{"compound": "CsNa2Bi", "space_group": "Fm-3m", "method": "MACE-MPA-0 (machine-learned potential)", "lowest optical phonon at the zone centre (negative if imaginary) [cm⁻¹]": 45.95}
{"compound": "C28H14Br2N4", "space_group": "P-1", "method": "rVV10", "remark": "doubtful: the gap is so narrow that the bands may be crossed or inverted", "computed smallest direct gap [eV]": 0.102}
{"compound": "NaScS2", "space_group": "R-3m", "system": "+3% uniaxial strain along [11-20]", "method": "GLLB-SC", "computed smallest direct gap [eV]": 4.082}
{"compound": "PbMg5Se4Te2", "space_group": "P3m1", "method": "PBEsol", "volume [Å³ per atom]": 30}
{"compound": "Ta5WCr4", "space_group": "P4/mmm", "system": "at 3 GPa", "method": "optPBE-vdW", "density of states within about 0.2 eV of the Fermi level [states/eV per atom]": 0.937}
{"compound": "Y3ScO6", "space_group": "R3", "system": "+1.6% uniaxial strain along [0001]", "method": "r²SCAN+D3(BJ)-ATM", "energy relative to the unstrained cell [meV/atom]": 1.593, "uniaxial stress, positive in tension [GPa]": 2.351}
{"compound": "Co2Pt", "space_group": "P-3m1", "system": "-1% biaxial strain in the (0001) plane", "method": "PBEsol", "volume [Å³ per atom]": 12}
{"compound": "BaCa3Ge4O12", "space_group": "Pm", "system": "-2.4% biaxial strain in the (100) plane", "method": "PET-OMat-S (machine-learned potential)", "remark": "doubtful", "energy relative to the unstrained cell [meV/atom]": 14.34, "mean in-plane stress, positive in tension [GPa]": -8.826}
{"compound": "Y2NBi", "space_group": "P4/nmm", "method": "r2SCAN", "volume [Å³ per atom]": 23}
{"compound": "Sr2HfPbSe6", "space_group": "P4mm", "method": "PBEsol", "energy of formation [eV per atom]": -1.0}
{"compound": "Na4CsH5", "space_group": "R-3m", "method": "vdW-DF3-opt2", "remark": "doubtful: it includes the strain energy of another functional's geometry", "energy of formation [eV per atom]": -0.2}
{"compound": "VCrIr6", "space_group": "P4/mmm", "method": "r2SCAN", "computed band gap [eV]": 0.0}
{"compound": "NiGaO3", "space_group": "P63/mmc", "system": "on the lattice of MnGaO3", "method": "HSE06", "computed band gap [eV]": 0.0}
{"compound": "Pt3Mg", "space_group": "I4/mmm", "method": "PBEsol", "bulk modulus [GPa]": 208}
{"compound": "Co2Cu4Al", "space_group": "C2/m", "system": "-3% biaxial strain in the (001) plane", "method": "r2SCAN", "density of states within about 0.2 eV of the Fermi level [states/eV per atom]": 0.629, "spin polarisation near the Fermi level [%]": -53.07, "largest spin moment on one atom [μB]": 1.495}
{"compound": "HfTiSiGe", "space_group": "P21/m", "method": "revTPSS", "remark": "doubtful: it includes the strain energy of another functional's geometry", "energy of formation [eV per atom]": -0.8}
{"compound": "CdO", "space_group": "Fm-3m", "expt.": "Debye temperature = 415 K (cubic)", "method": "rev-vdW-DF2", "density of states within about 0.4 eV of the Fermi level [states/eV per atom]": 0.327, "shear modulus (Hill average) [GPa]": 48.30, "Young's modulus (Hill average) [GPa]": 129.6, "longitudinal speed of sound in a polycrystal [km/s]": 5.013, "transverse speed of sound in a polycrystal [km/s]": 2.458, "elastic Debye temperature [K]": 346.6}
{"compound": "Ta12Cu3Ni", "space_group": "I4/mmm", "method": "HSE12s", "volume [Å³ per atom]": 17}
{"compound": "Rb3TaCO8", "space_group": "Cm", "method": "HSE06+BSE", "binding energy of the lowest direct exciton [eV]": 3.919}
{"compound": "CdSbTe2Cl", "space_group": "C2/m", "method": "r²SCAN+D3(BJ)-ATM", "energy of formation [eV per atom]": -0.5}
{"compound": "hollandite titanium dioxide", "expt.": "TiO2 (anatase, I41/amd): smallest direct gap = 3.98 eV (experiment quoted from earlier work)", "method": "MVS", "computed smallest direct gap [eV]": 3.123}
{"compound": "GeH3BCl5NSi", "space_group": "P2_1/m", "system": "at 2 GPa", "method": "HSE06+D3", "lattice constant a [Å]": 7.231, "lattice constant b [Å]": 6.638, "lattice constant c [Å]": 8.938, "density [g/cm³]": 2.369, "mean distance to the nearest neighbour [Å]": 1.677, "shortest distance from Si to its first shell of neighbours [Å]": 1.703}
{"compound": "Ti6PdPt", "space_group": "Pm-3", "method": "MACE-MPA-0 (machine-learned potential)", "lowest optical phonon at the zone centre (negative if imaginary) [cm⁻¹]": 100.4}
{"compound": "Sr3TiSiO7", "space_group": "I4mm", "method": "HSEsol", "computed smallest direct gap [eV]": 3.709}
{"compound": "CaZrSeO6", "space_group": "P312", "system": "+1.6% biaxial strain in the (11-20) plane, other dimensions held", "method": "HSE06", "mean electron mass [electron masses]": 0.56}
{"compound": "Mg4SeSTe2", "space_group": "Aem2", "method": "PET-MAD-S 1.6+D3(BJ) (machine-learned potential)", "shear modulus (Hill average) [GPa]": 15.96, "Young's modulus (Hill average) [GPa]": 42.79, "Poisson's ratio (Hill average)": 0.341, "longitudinal speed of sound in a polycrystal [km/s]": 4.402, "transverse speed of sound in a polycrystal [km/s]": 2.163, "elastic Debye temperature [K]": 237.6}
{"compound": "Sn3Se4Te2", "space_group": "P3m1", "method": "HSE06+D3(BJ)", "density of states within about 0.2 eV of the Fermi level [states/eV per atom]": 0.372}
{"compound": "ScRu2Sb2", "space_group": "I4/mmm", "method": "PET-MAD-S 1.6 (machine-learned potential)", "shear modulus (Hill average) [GPa]": 27.98, "Young's modulus (Hill average) [GPa]": 78.33, "elastic constant C11 [GPa]": 166.9, "elastic constant C12 [GPa]": 126.3, "elastic constant C13 [GPa]": 91.00, "elastic constant C33 [GPa]": 220.1}
{"compound": "Nb3Cu", "space_group": "Cmmm", "method": "PBEsol", "bulk modulus [GPa]": 176}
{"compound": "RbSrSb", "space_group": "P63/mmc", "method": "PBEsol", "volume [Å³ per atom]": 36}
{"compound": "ScTiRuIn", "space_group": "P4mm", "method": "HSE06", "energy of formation [eV per atom]": -0.6}
{"compound": "K3SbO4", "space_group": "P-43n", "method": "MACE-MPA-0 (machine-learned potential)", "remark": "without LO-TO splitting", "top optical phonon [cm⁻¹]": 706}